DFT results

gray tin (tin)
functional: GFN1-xTB (tight binding)
cell volume per atom: 34.4 Å³ per atom
experiment: volume = 34.19 Å³/atom (diffraction)

Zn3SSeTe (P3m1), -1.5% biaxial strain in the (11-20) plane
functional: SevenNet-l3i5 (machine-learned potential)
cell volume per atom: 24.1 Å³ per atom

indium monosulfide, nanosheet, +1.5% in-plane uniaxial strain perpendicular to the shortest lattice vector
functional: HSE06@PBE
ionization potential: 6.81 eV

Sn3Si2GeO12 (P2), at 2.5 GPa
functional: GGA-PBE
cell volume per atom: 13.9 Å³ per atom

ordered In0.5GaAl0.5O3 (#146)
functional: MACE-MPA-0 (machine-learned potential)
cell volume per atom: 10.4 Å³ per atom

ordered Mg0.5Zn0.5Cl2 (#115), under uniaxial strain of -2% in the [110] direction
functional: LAK
effective mass of electrons: 0.44 m0

In2AlSb3 (#164)
functional: GGA-PBEsol
near-Fermi-level density of states (DOS, window half-width ≈ 0.2 eV): 0.578 states/eV per atom

SnZnS2, nanosheet, constrained to the SnZnSe2 lattice
functional: GGA-PBEsol
remark: doubtful
conduction band minimum below the vacuum level: 4.90 eV

PdNiSi2 (#4)
functional: GGA-PBEsol
cell volume per atom: 12.6 Å³ per atom

MgNi2O3 (#164), ε_biax = -3% in the (0001) plane
functional: WC
highest spin moment of any atom: 1.539 Bohr magnetons
strain energy: 17.00 meV per atom
mean in-plane stress σ∥ (positive = tensile): -9.974 GPa

Ni3Al4 (#12)
functional: GGA-PBEsol
formation energy per atom: -0.41 eV per atom

Mo4AlSe8 (#160)
functional: PET-OMat-S (machine-learned potential)
remark: doubtful
isotropic shear modulus μ (Hill approximation): 41.63 GPa
VRH-averaged elastic modulus E: 105.3 GPa
energy relative to the F-43m phase: 0.17 meV per atom
Poisson's ratio (Voigt–Reuss–Hill average): 0.265
aggregate compressional wave velocity VP: 4.506 km s⁻¹
S-wave velocity of the polycrystalline material: 2.549 km s⁻¹

ordered Si0.5Ge0.25Sn0.25 (#8), under uniaxial strain of -1.2% in the [100] direction
functional: LDA
near-Fermi-level density of states (DOS, window half-width ≈ 0.4 eV): 0.126 states/eV per atom
strain energy: 1.292 meV per atom
stress along the uniaxial loading direction (positive for tension): -1.424 GPa

AlSbO4 (P3121), -1.5% biaxial strain in the (0001) plane
functional: PBE+D3
cell volume per atom: 14.4 Å³ per atom

CrWN2 (#25), +3% shear, axes [010] and [001]
functional: GGA-PBE
remark: doubtful
near-Fermi-level density of states (DOS, window half-width ≈ 0.2 eV): 0.649 states/eV per atom
average electron speed at the Fermi level: 3.229 10⁵ m/s
strain energy: 5.959 meV per atom
shear stress: 6.825 GPa

Ni4As3Bi (#25), uniaxial [100] strain of -1.5%, laterally clamped
functional: r²SCAN
near-Fermi-level density of states (DOS, window half-width ≈ 0.2 eV): 0.547 states/eV per atom

potassium metaantimonate (#62), biaxially strained by +2.4% in the (100) plane, cell otherwise fixed
functional: GGA-PBEsol
remark: doubtful: the gap is so narrow that the bands may be crossed or inverted
theoretical min. direct gap: 0.091 eV

MoSSe (#8), under an applied pressure of 1 GPa
functional: GFN1-xTB (tight binding)
remark: doubtful: it relaxed to a cell whose proportions differ from the given one's by over 8%
cell volume per atom: 18.7 Å³ per atom

NbMoS4 (#187), uniaxial [11-20] strain of +1%, laterally clamped
functional: GFN1-xTB (tight binding)
near-Fermi-level density of states (DOS, window half-width ≈ 0.2 eV): 0.752 states/eV per atom
strain energy: 0.776 meV per atom
stress along the uniaxial loading direction (positive for tension): 1.266 GPa

chromium sulfur bromide, nanosheet, in-plane uniaxial ε = +2.4%, ⊥ shortest lattice translation, other dimensions kept constant
functional: r²SCAN
magnetization M: 1.00 μB per atom

In2GaBTe6 (P-6m2)
functional: MACE-MPA-0 (machine-learned potential)
cell volume per atom: 30.4 Å³ per atom

BaSr2Zr3O9 (#164)
functional: GGA-PBE
theoretical min. direct gap: 3.508 eV

Ga2B4N3P3 (#156)
functional: r2SCAN+rVV10
theoretical electronic band gap: 0.00 eV

Ti3SeS2 (#8), under uniaxial strain of +1.6% in the [100] direction
functional: LDA
theoretical electronic band gap: 0.00 eV